Simulation summary

Q: What does optB88-vdW give for normal spinel Mg₂TiO₄ (Fd3̄m)?
A: The volume is 10.8 Å³ per atom.

Task: estimate the PBEsol result for PtSn₄ (Ccce).
Answer: volume 23.4 Å³ per atom
In the lab, it shows a volume of 23.39 Å³/atom (diffraction).

Task: estimate the optB88-vdW result for TaPt₂Se₆ (C2/m).
Answer: volume 23.0 Å³ per atom

Task: estimate the PET-OMat-S (machine-learned potential) result for Co₄NiSi₁₀ (C2/m).
Answer: volume 12.8 Å³ per atom

Task: estimate the GFN1-xTB (tight binding) result for In₂GaN₃ (Cc).
Answer: volume 15.6 Å³ per atom

Q: What does PBEsol give for chalcopyrite ZnSnAs₂ (I4̄2d)?
A: The volume is 25.1 Å³ per atom.
When it is measured, the volume is 25.04 Å³/atom (diffraction).

Task: estimate the PBE result for Ho₃Mn₅Au₄Cu₂ (Pmmn).
Answer: volume 18.5 Å³ per atom

Task: estimate the PBEsol result for WCrO₆ (P4cc).
Answer: volume 12.4 Å³ per atom

Task: estimate the revPBE+SOC result for zinc-blende SiGe (F-43m).
Answer: volume 22.5 Å³ per atom

Q: What does r2SCAN+rVV10 give for Pb₃ZnS₂Se₂ (Cm)?
A: The volume is 30.7 Å³ per atom.

Task: estimate the MACE-MPA-0 (machine-learned potential) result for Nb₂RuAg (P4/mmm).
Answer: volume 17.0 Å³ per atom

Task: estimate the SevenNet-0 (machine-learned potential) result for γ-TiCu (P4/nmm).
Answer: volume 14.4 Å³ per atom
When it is measured, the volume is 14.22 Å³/atom (diffraction).

Task: estimate the PBEsol result for Ce₂CdHgO₆ (R32) (biaxially strained by +2.4% in the (112̄0) plane).
Answer: volume 15.4 Å³ per atom

Task: estimate the PBE result for Na₂InGa (F4̄3m).
Answer: volume 23.9 Å³ per atom

Task: estimate the LDA result for MgCdPI (P3m1) (+0.5% biaxial strain in the (0001) plane).
Answer: volume 29.5 Å³ per atom

Task: estimate the PET-OMat-S (machine-learned potential) result for TaSiC₂ (P3m1).
Answer: volume 12.4 Å³ per atom

Q: What does PBE give for Ni₄SiGe₃ (Pm) (biaxially strained by +3% in the (010) plane)?
A: The volume is 13.5 Å³ per atom.

Q: What does SevenNet-0 (machine-learned potential) give for Zr₂AlC MAX phase ([0001] axis strained uniaxially by -1%)?
A: The volume is 17.6 Å³ per atom.

Task: estimate the PBE result for Sr₂MgWO₆ (P4/mbm) (remark: doubtful).
Answer: volume 13.2 Å³ per atom

Task: estimate the PBEsol result for Hf₂Ti₂VN₅ (I4/mmm) (biaxially strained by +2% in the (001) plane).
Answer: volume 10.4 Å³ per atom

Task: estimate the rVV10 result for GeS (Cmcm).
Answer: volume 21.5 Å³ per atom
When GeS (Pnma) is measured, the volume is 20.48 Å³/atom (diffraction).

Q: What does PBEsol give for half-Heusler TbNiSb (F-43m)?
A: The volume is 20.6 Å³ per atom.
Experimentally, it has a volume of 21.11 Å³/atom (diffraction).

Q: What does PBE+U give for LiMn₄Fe₃O₁₂ (Im3̄)?
A: The volume is 10.2 Å³ per atom.

Task: estimate the r²SCAN result for Al₄HfTiO₁₀ (Amm2).
Answer: volume 10.6 Å³ per atom